Calculated properties

Compound  Symmetry  Case  Theory  Remark  Result  experimental value
MgB₂Si₂  P2₁/c  neutral Si vacancy, supercell of 30 atoms  PBE  -  density of states N(E) averaged over approximately EF ± 0.4 eV 0.299 states/eV per atom  -
Al₃Ga₄As₇  Cm  neutral Ga vacancy (site 4 of 4), 42 atoms per supercell, pure elements as reference  MACE-MPA-0 (machine-learned potential)  -  defect formation enthalpy ΔHf 3.02 eV  -
NbGe₂ (niobium digermanide)  I4/mmm  (001)-oriented surface, 12.7 Å thick film  PBEsol  -  work function 4.19 eV  -
GaAlAu  F4̄3m  -  PBEsol  -  bulk modulus B0 106 GPa  -
MoCrMg₂O₈  Amm2  -  PBEsol  -  formation energy per atom -2.29 eV per atom  -
GaAlB4N6  P3m1  -  MACE-MPA-0 (machine-learned potential)  -  C44 101.8 GPa; Poisson's ratio from the Hill-averaged bulk and shear moduli 0.258; empirically estimated Vickers hardness 22.98 GPa  -
Au2Cu  P-3m1  -  SevenNet-0 (machine-learned potential)  -  volume per atom 16.4 Å^3/atom  -
VSe₂ (vanadium diselenide)  P3̄m1  Sb on the Se site, +1.5% biaxial strain in the (0001) plane, 1/16 doping  PBE+D3(BJ)  -  density of states N(E) averaged over approximately EF ± 0.4 eV 0.663 states/eV per atom; electron spin polarization in an energy window around EF 0.84 %; highest spin magnetic moment among all atomic sites 0.912 Bohr magnetons  -
alpha-TiCl3  R-3  sheet, 1 layer  PBE+D3(BJ)  -  formation energy per atom -1.66 eV per atom  -
ordered Sn₀.₅Ge₀.₅  Pmma  -  RPBE  -  volume per atom 31.7 Å^3/atom  -
Ta₃C₂P  R32  -  PET-OMAD-S (machine-learned potential)  -  formation energy per atom -0.33 eV per atom  -
ordered Ga₀.₅Al₀.₅Sb (112̄0) surface  R3m  4.4 Å thick film  PBE  -  conduction band minimum below the vacuum level 3.81 eV  -
SnTiS₃Se  P3m1  As on the Se site, on 1 of 4 sublattice sites  PBE+D3(BJ)  -  lattice parameter along the a axis 3.567 Å; c 11.31 Å; ⟨d⟩ from the doped site to its 3 NNs 2.594 Å; ΔV/V (per-atom volumes) -1.355 %  -
SnO₂ (tin dioxide)  P3₂21  -  HSEsol  -  calculated minimum direct band gap 3.331 eV  SnO2 (rutile, P42/mnm): band gap = 3.7 eV
PdSi (palladium monosilicide)  P2₁3  (001)-oriented surface, 7.3 Å thick film  r2SCAN  doubtful: it includes the strain energy of another functional's geometry  surface energy 0.61 J/m²  -
NbSiC₂  P6₃mc  neutral C-on-Si antisite defect, 32 atoms per supercell, pure elements as reference  optB88-vdW  doubtful: it includes the strain energy of another functional's geometry  defect formation enthalpy ΔHf 3.82 eV  -
Ni₂ScSi₂  I4/mmm  neutral Si-on-Ni antisite defect, supercell of 25 atoms  PBE  -  density of states N(E) averaged over approximately EF ± 0.4 eV 0.519 states/eV per atom  -
rock salt hafnium carbide (110) surface  -  6.5 Å thick film  PBE  -  work function 3.27 eV  HfC (Fm-3m): work function = 3.4 eV
Al₃N₂P  Imm2  neutral P vacancy, 30 atoms per supercell, pure elements as reference  PET-OMat-S (machine-learned potential)  -  defect formation enthalpy ΔHf 2.06 eV  -
Te₈S (100) surface  C2  14.7 Å thick film  PBEsol  -  surface energy 0.21 J/m²  -
GeSb₂SeTe₃  R3m  neutral Se vacancy, -1.5% biaxial strain in the (0001) plane of the ordered structure, 28-atom supercell  rVV10  -  mean outward relaxation of the nearest neighbours around the defect -0.070 Å; displacement d_max of the most displaced host atom 0.157 Å  -
α-iron (001) surface  -  5.7 Å thick film  LDA  -  work function 3.87 eV  work function = 4.67 eV ((001) face)
Pd₃NiFe₄B₈  Cm  -  revPBE  -  volume per atom 8.9 Å^3/atom  -
Cu₂Co (110) surface  Fm3̄m  7.8 Å thick film  PBE  -  magnetic moment per atom 0.62 μ_B/atom  -
tetragonal strontium hafnate (100) surface  -  8.7 Å thick film  MACE-MPA-0 (machine-learned potential)  -  surface energy 1.22 J/m²  -
CeNi2Ge2  I4/mmm  (100) surface, 8.2 Å film  PBEsol  -  density of states N(E) averaged over approximately EF ± 0.2 eV 1.619 states/eV per atom; electron spin polarization in an energy window around EF 47.89 %; highest spin magnetic moment among all atomic sites 0.665 Bohr magnetons  -
ordered Sc₀.₅In₀.₂₅Al₀.₂₅N (010) surface  C2/m  4.8 Å thick film  PBE  -  mean nearest-neighbor separation 2.032 Å; film thickness measured between the outermost atomic centers 3.200 Å; minimum distance between any two atoms 1.869 Å  -
HfZrGe2O8  I-4  -  MACE-MPA-0+D3(BJ) (machine-learned potential)  -  C44 77.62 GPa; Poisson's ratio from the Hill-averaged bulk and shear moduli 0.312; longitudinal wave speed cL in a polycrystal 6.964 km s⁻¹; transverse acoustic velocity vT in polycrystalline form 3.642 km s⁻¹; Debye temperature derived from elastic moduli 553.0 K  -
ordered HfGe₀.₅Si₀.₅O₄  I4̄  -  LAK  doubtful: it includes the strain energy of another functional's geometry  formation energy per atom -3.20 eV per atom  -
H₄MnO₂Cl₂  C2/m  -  HSEsol  not the ground state  highest spin magnetic moment among all atomic sites 4.585 Bohr magnetons  -
Bi₂S₃ (bismuth sulfide)  R3̄m  -  r²SCAN+rVV10  -  calculated minimum direct band gap 0.980 eV  Bi2S3 (Pnma): smallest direct gap = 1.7 eV (electrodeposited film)
B1 magnesium selenide  -  -  PET-OMat-S (machine-learned potential)  -  volume per atom 20.9 Å^3/atom  -